Calculated properties

[r2SCAN, of the electrons alone, at long wavelengths] triclinic BiAsO3 in P-1: optical birefringence = 0.140, refractive index = 2.255
[r2SCAN, of the electrons alone, at long wavelengths] tetragonal Hf15SiO32 in I-42m: optical birefringence = 0.083, refractive index = 2.142
[HSE06, of the electrons alone, at long wavelengths] tetragonal Sr2AlTaN4 in I-4: optical birefringence = 0.049, refractive index = 2.217
[r2SCAN, of the electrons alone, at long wavelengths] Li7I8 in C2/m: optical birefringence = 0.190, refractive index = 2.001
[r2SCANh, of the electrons alone, at long wavelengths] rhombohedral InNbO3 in R-3: optical birefringence = 0.151, refractive index = 2.299
[HSE06, on the structure from r2SCAN+U, of the electrons alone, at long wavelengths] rhombohedral SrMn(CO3)2 in R-3: optical birefringence = 0.186, refractive index = 1.654
[r2SCAN+U, of the electrons alone, at long wavelengths] trigonal CuBe2AlO4 in P-3m1: optical birefringence = 0.189, refractive index = 2.025
[HSE06, of the electrons alone, at long wavelengths] triclinic GeSiB2As4O13 in P1: optical birefringence = 0.142, refractive index = 1.519
[r2SCANh, of the electrons alone, at long wavelengths] zinc-blende silicon carbide: optical birefringence = 0.000, refractive index = 2.518; vs lab value: refractive index = 2.7 (3C, at 500 nm); SiC (6-layer polytype, P63mc): size of the birefringence = 0.043 (at 589 nm, Thibault's sodium-light value)
[r2SCANh, of the electrons alone, at long wavelengths] rhombohedral Ta3SiO6 in R-3: optical birefringence = 0.169, refractive index = 2.470
[r2SCAN, of the electrons alone, at long wavelengths] tetragonal TiTa2O4N2 in P42/mnm: optical birefringence = 0.045, refractive index = 2.848
[r2SCANh, of the electrons alone, at long wavelengths] tetragonal Pb4La4Ti7O24 in I4/mmm: optical birefringence = 0.061, refractive index = 2.304
[r2SCANh, of the electrons alone, at long wavelengths] BaCd(O2)2 in I41/a: optical birefringence = 0.000, refractive index = 1.819
[r2SCAN, of the electrons alone, at long wavelengths] monoclinic LiAlF4 (lithium tetrafluoroaluminate) in P21/c: optical birefringence = 0.010, refractive index = 1.405
[r2SCAN, of the electrons alone, at long wavelengths] Ca3CdO4 in R-3m: optical birefringence = 0.027, refractive index = 1.967
[r2SCANh, of the electrons alone, at long wavelengths] monoclinic MgTiO2F2 in Pc: optical birefringence = 0.278, refractive index = 1.853